KNaBiAs (P21/c, No. 14) by r2SCAN+rVV10 -> bulk modulus 18 GPa
RhSb (Pnma, No. 62) by r²SCAN -> bulk modulus 147 GPa
Lu2PaS4 (P2/m, No. 10) by r²SCAN -> bulk modulus 69 GPa
CsHf3TlBi4 (P6/mmm, No. 191), without spin polarization by r²SCAN -> bulk modulus 25 GPa
trilayer nickelate La4Ni3O8 by r2SCAN+rVV10 -> bulk modulus 154 GPa [experimental value: bulk modulus 134 GPa (synchrotron powder XRD in a diamond anvil cell)]
Cu6GaGe (Pmm2) by r²SCAN -> bulk modulus 146 GPa
AgBiOCl2 (P21/m, No. 11) by r2SCAN+rVV10 -> bulk modulus 56 GPa
NiCu3Sb2 (P-4m2, No. 115) by r²SCAN -> bulk modulus 108 GPa